According to DFT (r2SCAN), CrB-type strontium monosilicide has a volume of 27.7 Å³/atom. Measurements on it find a volume of 27.64 Å³/atom (diffraction).

At the PET-OMat-S (machine-learned potential) level, HfNb$_{3}$N$_{4}$ in Imm2, No. 44 (+1% biaxial strain parallel to (100)) shows a volume of 11.2 Å³/atom.

According to DFT (PBEsol), ordered GaP$_{0.25}$As$_{0.75}$ in P$\bar{4}$m2, No. 115 has a volume of 22.0 Å³/atom.

According to DFT-LDA, ordered Ti$_{0.5}$Hf$_{0.5}$O$_{2}$ in Cmmm, No. 65 (+1.6% biaxial strain parallel to (001)) has a volume of 11.3 Å³/atom.

At the DFT (PBE) level, Zr$_{4}$Nb$_{2}$N$_{3}$ in C2/m, No. 12 shows a volume of 15.1 Å³/atom.

At the MACE-MPA-0 (machine-learned potential) level, Ba4HfSnNb2O12 in P4/mmm shows a volume of 14.6 Å³/atom.

According to GFN1-xTB (tight binding), ordered GaP$_{0.875}$Sb$_{0.125}$ in Cm, No. 8 ([010] axis strained uniaxially by +4.5%) has a volume of 23.7 Å³/atom.

At the DFT (PBE) level, scandium monotelluride (ScTe) in P6$_{3}$mc, No. 186 shows a volume of 34.0 Å³/atom. In experiments on ScTe (P63/mmc), the volume is 24.71 Å³/atom (293 K, diffraction).

According to MS2, L10 NiCu in P4/mmm, No. 123 has a volume of 10.7 Å³/atom.

According to MACE-MPA-0 (machine-learned potential), LiCu in Pm-3m has a volume of 12.9 Å³/atom.

At the DFT (PBE) level, Cs$_{2}$RbF$_{3}$ in I4/mmm, No. 139 (+1.2% biaxial strain parallel to (110)) shows a volume of 27.6 Å³/atom.

At the PET-OMat-S (machine-learned potential) level, Co$_{3}$NiSi$_{8}$ in R$\bar{3}$m, No. 166 (-1% biaxial strain parallel to (10$\bar{1}$0)) shows a volume of 12.7 Å³/atom.

At the PW91 level, Hg$_{2}$AsCl in R3m, No. 160 shows a volume of 29.3 Å³/atom.

According to DFT (PBE), Cr$_{4}$AlC$_{3}$ in P6$_{3}$/mmc, No. 194 has a volume of 10.0 Å³/atom.

According to DFT (PBEsol), Pb$_{3}$ZrNb$_{2}$O$_{9}$ in P4mm, No. 99 ([001] axis strained uniaxially by -0.8%) has a volume of 13.6 Å³/atom.

According to DFT (PBE), CuScF$_{4}$ in R$\bar{3}$m, No. 166 has a volume of 12.3 Å³/atom.